1. monoclinic CdSSeTe2Zn3 (Cm): HSE06 hybrid DFT formation energy -0.71 eV/atom
2. monoclinic S2Te (C2), (100) plane strained biaxially by +1.2%: rev-vdW-DF2 (remark: doubtful: it relaxed to a cell whose proportions differ from the given one's by over 8%) computed band gap 0.82 eV
3. monoclinic AsBrCl2Zn3 (Pm): r2SCAN meta-GGA hole mass (harmonic mean over directions) 0.338 m_e, highest zone-centre vibration of the computed cell 302.4 cm⁻¹, energy of mixing from Zn3AsCl3 and Zn3AsBr3 in the Pm structure 3.953 meV/atom
4. YRuZnSi2 (I-4m2): AM05 density of states within about 0.2 eV of the Fermi level 0.753 states/eV per atom
5. hexagonal VZr2 (P6/mmm): r2SCAN meta-GGA density 6.523 g/cm³, mean distance to the nearest neighbour 2.839 Å, lattice constant a 4.836 Å, lattice constant c 2.933 Å, mean distance from the V site to its 14 nearest neighbours 3.122 Å
6. rhombohedral Al2BaBi2O7 (R32), (0001) plane strained biaxially by +0.75%: HSE06 hybrid DFT volume 18.0 Å³/atom
7. Ni6Ga4AlSn (I4/mmm): MACE-MPA-0 (machine-learned potential) volume 12.9 Å³/atom
8. Al2SeSBr2 (P-1), on the lattice of Al2SeSCl2: r2SCAN+D3(BJ) computed smallest direct gap 3.650 eV
9. tetragonal BaCs2O4Pt (I-4m2): HSE06 hybrid DFT formation energy -1.22 eV/atom
10. CdI2-type S2Si, +2.25% [11-20] uniaxial strain: optB88-vdW (remark: without LO-TO splitting) highest zone-center phonon 542 cm-1 [measured: unstrained S2Si (bulk chain structure of edge-sharing tetrahedra, Ibam): highest zone-centre phonon = 630 cm⁻¹ (Raman)]
11. tetragonal LaPPt5 (P4/mmm): BEEF-vdW formation energy -0.66 eV/atom
12. triclinic SSe3Zr2 (P-1): rVV10 formation energy -1.40 eV/atom